Calculations on the aluminum antimonide AlSb [F-43m] ([110] axis strained uniaxially by -3%) with SevenNet-0 (machine-learned potential) yield a strain energy per atom of 4.501 meV/atom and a longitudinal stress in uniaxial tension (+) or compression (−) of -1.614 GPa.
Calculations on ordered Na0.5Li0.5Cl [P4/mmm] with PBE0@PBE yield a theoretical band gap of 7.68 eV.
Measurements on unstrained NaCl (Fm-3m) find a band gap of 8.9 eV. Calculations on B1 NaCl ([110] axis strained uniaxially by -0.8%) with GW (G0W0@PBE) yield a theoretical band gap of 8.06 eV.
With PBEsol, we obtain for zinc-blende AlP [F-43m] (-1.6% biaxial strain parallel to (110)) a strain energy per atom of 5.827 meV/atom and a mean in-plane stress (negative in compression) of -2.819 GPa.
With PBE, we obtain for Ir2P [Fm-3m] a density of states N(E) averaged over approximately E_F ± 0.2 eV of 0.305 states/eV per atom, an avg. Fermi velocity v_F of 9.762 10⁵ m/s, a ħω_p (directional average) of 7.583 eV and a ρ_0λ averaged over transport directions of 9.356 10⁻¹⁶ Ω m².
Calculations on defect chalcopyrite ZnGa2Se4 with LDA (remark: doubtful: it includes the strain energy of another functional's geometry) yield an E_form of -0.60 eV per atom.
With r²SCAN, we obtain for the lutetium palladium germanide LuPdGe [P63mc] a density of states N(E) averaged over approximately E_F ± 0.2 eV of 0.495 states/eV per atom.
Experimentally, unstrained GaN (P63mc) has a shear modulus of 120 GPa (isotropic average), a Young's modulus of 295 GPa (nanoindentation) and a C12 of 145 GPa (single crystal, 300 K). Experimentally, unstrained GaN (wurtzite, P63mc) has a C11 of 373 GPa (single crystal, GaN substrate) and a C13 of 106 GPa (single crystal, bulk). With PBEsol, we obtain for wurtzite GaN [P63mc] (-3% uniaxial strain along [0001]) a polycrystalline shear modulus in the Voigt-Reuss-Hill approximation of 105.9 GPa, a polycrystalline Young's modulus (Hill) of 270.8 GPa, an elastic modulus C11 of 351.9 GPa, an elastic modulus C12 of 139.4 GPa and an elastic modulus C13 of 118.8 GPa.
Calculations on NaN3 [R-3m] (at 10 GPa) with mBJ yield a m_e* of 1.54 m_0.
Calculations on the titanium vanadium carbide TiVC2 [P-4m2] with PBE (remark: doubtful: it includes the strain energy of another functional's geometry) yield an E_form of -0.08 eV per atom.
Calculations on the zirconium platinum silicide ZrPtSi [F-43m] with PBEsol yield a bulk modulus B of 169 GPa.
Calculations on half-Heusler HfPtGe [F-43m] (+1.6% uniaxial strain along [001]) with AM05 yield a m_h* (harmonic average over directions) of 0.317 m_0.
Calculations on α-NaFeO2-type KBiS2 with PBEsol (remark: without LO-TO splitting) yield an ω_max(Γ) of 251 cm^-1.
Experiment gives unstrained RuAl (Pm-3m) a resistivity of 14.3 μΩ cm (polycrystal, 300 K, van der Pauw). With PBEsol, we obtain for CsCl-type RuAl ((001) biaxial strain, ε_∥ = -3%, ε_⊥ = 0) a 300 K lattice-scattering resistivity in the basal plane of 5.515 uOhm cm, a phonon-limited electrical resistivity ρ_c at 300 K of 5.496 uOhm cm, a λ_ep of 0.340 and a conduction-electron mean free path at 300 K of 10.38 nm.
As measured, unstrained Ti2AlC (MAX phase, P63/mmc) has a band gap of 0 eV (a metal, no gap). With WC, we obtain for Ti2AlC MAX phase [P63/mmc] (+3% biaxial strain in the (0001) plane) a theoretical band gap of 0.00 eV.
In the lab, MgS (Fm-3m) shows a volume of 17.61 Å³/atom (diffraction). With PET-OMAD-S (machine-learned potential), we obtain for rock-salt MgS [Fm-3m] a cell volume per atom of 17.4 A^3/atom.
With MACE-MPA-0 (machine-learned potential), we obtain for the Ir-Rh-Al compound IrRhAl2 [P4/mmm] a cell volume per atom of 13.6 A^3/atom.
With MS2, we obtain for ordered Na0.75Li0.25H [Pm-3m] (remark: doubtful: the cell and its end members may not have kept one structure) an enthalpy of mixing ΔH_mix from the Fm-3m end members LiH and NaH of 43.12 meV/atom.
Calculations on Ga2AlP2N [I-4m2] with LDA yield a m_h* (harmonic average over directions) of 0.261 m_0, a polycrystalline shear modulus in the Voigt-Reuss-Hill approximation of 57.46 GPa, a polycrystalline Young's modulus (Hill) of 147.8 GPa, an elastic modulus C11 of 209.6 GPa and an elastic modulus C12 of 50.13 GPa.
With PBE, we obtain for wurtzite AlN [P63mc] (at 3 GPa) a m_h* (harmonic average over directions) of 0.665 m_0.
With WC, we obtain for L12 MgAg3 [Pm-3m] (-1.6% biaxial strain in the (001) plane) (remark: doubtful) a strain energy per atom of 1.419 meV/atom.
Calculations on the Ag-Al compound AgAl [P-6m2] with PBEsol yield a density of states N(E) averaged over approximately E_F ± 0.2 eV of 0.241 states/eV per atom, an avg. Fermi velocity v_F of 9.846 10⁵ m/s, a polycrystalline shear modulus in the Voigt-Reuss-Hill approximation of 36.19 GPa, a polycrystalline Young's modulus (Hill) of 97.50 GPa, an elastic modulus C11 of 145.9 GPa and an elastic modulus C12 of 81.99 GPa.
Calculations on the hafnium vanadium nitride Hf3VN4 [P4/mmm] with LDA yield a density of states N(E) averaged over approximately E_F ± 0.2 eV of 0.506 states/eV per atom and a spin polarisation of the electronic states near the Fermi level of 3.80 %.
Calculations on 2H-GeC (at 3 GPa) with GW (G0W0@PBEsol) yield a theoretical band gap of 3.16 eV.